Simulation summary

| compound | symmetry | case | theory | remark | volume [Å³ per atom] | observed |
|---|---|---|---|---|---|---|
| 6H-carborundum | - | initial space group P63mc, form 1 | DFT-PBEsol | - | 10.4 | volume 10.36 Å³/atom (6-layer polytype, diffraction) |
| Y2ScAlO6 | P-6m2 | -0.5% biaxial strain in the (0001) plane | DFT-PBEsol | - | 12.4 | - |
| In1 O3 Sc1 | No. 12 | - | DFT-PBEsol | - | 12.6 | - |
| N3 Nb1 Ta2 | No. 155 | - | rev-vdW-DF2 | - | 10.9 | - |
| Se (elemental selenium) | No. 152 | - | PBE+D3(BJ) | - | 24.4 | volume 27.10 Å³/atom (diffraction) |
| wurtzite copper monoiodide | No. 186 | - | DFT-PBE | - | 28.1 | volume 28.51 Å³/atom (diffraction) |
| BaSrTi2O6 (BST 50/50) | No. 25 | - | rigid-ion Morse (force field) | doubtful | 12.4 | - |
| In1 K1 O1 Se1 | No. 25 | +2.4% [100] uniaxial strain | DFT-PBEsol | - | 25.9 | - |
| In8SeSTe6 | Cmm2 | - | DFT-PBE | - | 32.6 | - |
| YCu4Al8 | I4/mmm | - | PET-OMAD-S (machine-learned potential) | - | 14.9 | - |
| Br5 Cd1 Cl1 Cs2 Sn1 | No. 38 | at p = 2 GPa | SevenNet-0 (machine-learned potential) | - | 34.6 | - |
| Nb2C (niobium hemicarbide) | No. 164 | - | DFT-PBEsol | - | 13.8 | - |